First-principles data

compound, symmetry, case, method, remark, result, experiment
SnSi3 (tin silicide), P-4m2, -1.6% strain applied along the [100] axis, PET-OMat-S (machine-learned potential), -, energy relative to the unstrained structure 2.126 meV/atom; longitudinal stress in uniaxial tension (+) or compression (−) -1.794 GPa, -
antifluorite Na2Te, -, -1.6% strain applied along the [110] axis, GW (G₀W₀@PBE), -, computed smallest valence-to-conduction band gap at the same k-point 3.487 eV, -
zinc-blende ZnS, F-43m, -, DFT-PBEsol, -, bulk modulus K 79 GPa, bulk modulus = 76.6 GPa (β)
B2 ZrRu, -, ε_biax = -1.5% in the (001) plane, DFT-r2SCAN, without LO-TO splitting, highest Γ-point phonon frequency 196 cm-1, -
Heusler LuPd2In, -, -, LAK, -, V/N 19.7 Å³ per atom, -
zinc-blende GaP, F-43m, -0.75% biaxial strain in the (001) plane, DFT-PBEsol, -, bulk modulus K 88 GPa, unstrained GaP (F-43m): bulk modulus = 88.7 GPa
L10 PdAu, -, -, DFT-PBEsol, -, ρ 16.03 g cm⁻³; mean nearest-neighbour distance 2.805 angstrom; average distance between Pd and its 12 nearest neighbours 2.812 angstrom; average distance between Au and its 12 nearest neighbours 2.812 angstrom, -
LiNO3, R-3c, -, GLLB-SC, doubtful, conduction-band effective mass 2.55 m₀, -